- LaYSiSe in R3m, rhombohedral: GGA-PBEsol direction-averaged ρλ 50.13 10⁻¹⁶ Ω m², basal-plane resistivity scaling figure of merit (ρ_0λ) 41.78 10⁻¹⁶ Ω m², ρλ along the c-axis 83.51 10⁻¹⁶ Ω m², ν (Hill average) 0.281, polycrystalline longitudinal elastic wave velocity v_l 4.635 km/s, transverse acoustic velocity v_T in polycrystalline form 2.560 km/s
- SnS2 (tin disulfide) in Pbcn, orthorhombic: r²SCAN (remark: without LO-TO splitting) maximum zone-center phonon frequency (no LO-TO splitting) 348 cm-1; vs observed: SnS2 (P-3m1): highest zone-centre phonon = 339 cm⁻¹ (single crystal, room-temperature far-infrared reflectivity)
- RbKCaSnO4 in P2/m, monoclinic: HSE06 calculated energy gap 3.78 eV
- InS in R3m, -3.6% biaxial strain in the (0001) plane: PET-MAD-S 1.6+D3(BJ) (machine-learned potential) mean atomic volume 24.9 Å^3/atom; vs observed: unstrained InS (Pnnm): volume = 23.29 Å³/atom (diffraction)